According to DFT (LDA), TaNb₃ intermetallic [P4/nmm] has a density of states within about 0.2 eV of the Fermi level of 1.437 states/eV per atom.
According to LDA (VWN), CoPt₂Pd₂ intermetallic [I4mm] has a density of states within about 0.2 eV of the Fermi level of 1.342 states/eV per atom, a spin polarisation near the Fermi level of -18.48 % and a largest spin moment on one atom of 1.958 μB.
At the r2SCAN+SOC level, TaTiNbAu intermetallic [P4mm] (on the lattice of HfTiNbAu) shows a density of states within about 0.2 eV of the Fermi level of 0.922 states/eV per atom.
At the LDA (VWN) level, CaCuAl intermetallic [P-62m] shows a density of states within about 0.2 eV of the Fermi level of 0.547 states/eV per atom.
At the vdW-DF3-opt1 level, D1a WNi₄ shows a density of states within about 0.2 eV of the Fermi level of 0.922 states/eV per atom.
According to optB88-vdW, Pd₄CuGaAs (palladium copper gallium arsenide) [P4/mmm] (remark: doubtful) has a density of states within about 0.2 eV of the Fermi level of 0.491 states/eV per atom.
At the DFT-PBEsol level, YCuIn₃ intermetallic [I4mm] shows a density of states within about 0.2 eV of the Fermi level of 0.225 states/eV per atom, a shear modulus (Hill average) of 34.16 GPa, a Young's modulus (Hill average) of 88.93 GPa, an elastic constant C11 of 112.1 GPa, an elastic constant C12 of 56.09 GPa and an elastic constant C13 of 54.11 GPa.
At the DFT-PBEsol level, Au₂AgCu intermetallic [Immm] shows a density of states within about 0.2 eV of the Fermi level of 0.262 states/eV per atom, a mean Fermi velocity of 11.04 10⁵ m/s, a shear modulus (Hill average) of 30.47 GPa, a Young's modulus (Hill average) of 85.89 GPa, a Drude plasma energy (mean over directions) of 8.063 eV and a resistivity times mean free path, ρλ (mean over directions) of 9.402 10⁻¹⁶ Ω m².
According to AM05, YScCu intermetallic [I4mm] (on the lattice of YScAg) has a density of states within about 0.2 eV of the Fermi level of 1.425 states/eV per atom, a mean Fermi velocity of 1.705 10⁵ m/s and a largest spin moment on one atom of 0.000 μB.
At the r2SCAN+SOC level, Cd₃Pt₄Cu intermetallic [I4/mmm] shows a density of states within about 0.2 eV of the Fermi level of 0.292 states/eV per atom.
According to BEEF-vdW, SrYSi (strontium yttrium silicide) [I4/mmm] has a density of states within about 0.2 eV of the Fermi level of 0.347 states/eV per atom.
At the DFT-PBEsol level, Ta3V2 [I4/mmm] shows a density of states within about 0.2 eV of the Fermi level of 1.580 states/eV per atom, a shear modulus (Hill average) of 52.26 GPa, a Young's modulus (Hill average) of 144.3 GPa, an elastic constant C11 of 285.4 GPa, an elastic constant C12 of 155.8 GPa and an elastic constant C13 of 160.9 GPa.
According to DFT-HSE06, BaFe2Se4 [I4/m] (remark: not the ground state) has a density of states within about 0.2 eV of the Fermi level of 0.297 states/eV per atom, a spin polarisation near the Fermi level of 97.75 % and a largest spin moment on one atom of 3.064 μB. Experiment gives it an ordered moment of 2.09 μB (for Fe, at 2 K, by neutron diffraction, on a powder).
According to DFT (LDA), CaSc₂Au₃ intermetallic [P4/mmm] has a density of states within about 0.2 eV of the Fermi level of 0.668 states/eV per atom.
At the GAM level, TaNbMo₄ intermetallic [P-3m1] shows a density of states within about 0.2 eV of the Fermi level of 0.508 states/eV per atom.
According to DFT-PBEsol, Y₄Te₃ (yttrium telluride) [R-3m] has a density of states within about 0.2 eV of the Fermi level of 0.626 states/eV per atom, a shear modulus (Hill average) of 28.44 GPa, a Young's modulus (Hill average) of 73.66 GPa, an elastic constant C11 of 97.05 GPa, an elastic constant C12 of 26.54 GPa and an elastic constant C13 of 51.40 GPa.
According to rMS-RPBEl, LaPtSn intermetallic [P-6m2] has a density of states within about 0.2 eV of the Fermi level of 0.522 states/eV per atom and a mean Fermi velocity of 4.448 10⁵ m/s.
According to OFR2, SrFeIrSe6 [P312] has a density of states within about 0.2 eV of the Fermi level of 0.451 states/eV per atom, a spin polarisation near the Fermi level of 34.15 % and a largest spin moment on one atom of 1.621 μB.
At the PBEsol+SOC level, SnSiGe₂ [Fmm2] shows a density of states within about 0.2 eV of the Fermi level of 0.058 states/eV per atom.
At the r2SCAN+SOC level, AgCuAl [Ama2] shows a density of states within about 0.2 eV of the Fermi level of 0.247 states/eV per atom.
According to DFT-PBEsol, NbSi4C5 [P3m1] has a density of states within about 0.2 eV of the Fermi level of 0.342 states/eV per atom.
According to DFT-PBEsol, Ca3Cd2Al [P4/mmm] has a density of states within about 0.2 eV of the Fermi level of 0.547 states/eV per atom, a Drude plasma energy (mean over directions) of 5.333 eV, a Drude plasma energy (in the basal plane) of 5.484 eV, a Drude plasma energy (along c) of 5.018 eV, a resistivity times mean free path, ρλ (mean over directions) of 13.09 10⁻¹⁶ Ω m² and a resistivity times mean free path, ρλ (in the basal plane) of 12.12 10⁻¹⁶ Ω m².
According to AM05, Ti4ZnInN2 [P-6m2] (-3% uniaxial strain along [1-100], other dimensions held) has a density of states within about 0.2 eV of the Fermi level of 0.469 states/eV per atom.
At the DFT-HSE06 level, Ga₂NSb [Pmc2₁] (at 6 GPa) shows a density of states within about 0.2 eV of the Fermi level of 0.122 states/eV per atom.
At the DFT-r2SCAN level, Sr₂CdAu intermetallic [Amm2] (on the lattice of Sr2MgAu) shows a density of states within about 0.2 eV of the Fermi level of 0.679 states/eV per atom, a mean Fermi velocity of 4.372 10⁵ m/s, a Drude plasma energy (mean over directions) of 3.750 eV and a resistivity times mean free path, ρλ (mean over directions) of 19.82 10⁻¹⁶ Ω m².
According to HISS, Y₄Zr intermetallic [I4/m] has a density of states within about 0.2 eV of the Fermi level of 1.094 states/eV per atom.
At the LDA (VWN) level, Sc₂OS [R-3m] shows a density of states within about 0.2 eV of the Fermi level of 0.237 states/eV per atom and a mean Fermi velocity of 2.849 10⁵ m/s.
At the DFT (LDA) level, In₄BAs₅ [R3m] shows a density of states within about 0.2 eV of the Fermi level of 0.051 states/eV per atom.
At the HSE06+D3(BJ) level, 1T-TaS2 [P-3m1] (+2.4% biaxial strain in the (0001) plane) shows a density of states within about 0.2 eV of the Fermi level of 0.468 states/eV per atom, a mean Fermi velocity of 5.822 10⁵ m/s, an energy relative to the unstrained cell of 14.80 meV/atom and a mean in-plane stress, positive in tension of 5.389 GPa.
According to DFT (LDA), Pt₃Zn₂Al intermetallic [Cmmm] has a density of states within about 0.2 eV of the Fermi level of 0.272 states/eV per atom.
At the r2SCAN-L level, GaAl₂N₂P [P3m1] shows a density of states within about 0.2 eV of the Fermi level of 0.063 states/eV per atom.
According to HSEsol, CdAg intermetallic [P4/nmm] (remark: doubtful: the k-mesh, or the interpolation on it, may be too coarse) has a density of states within about 0.2 eV of the Fermi level of 0.221 states/eV per atom and a mean Fermi velocity of 14.07 10⁵ m/s.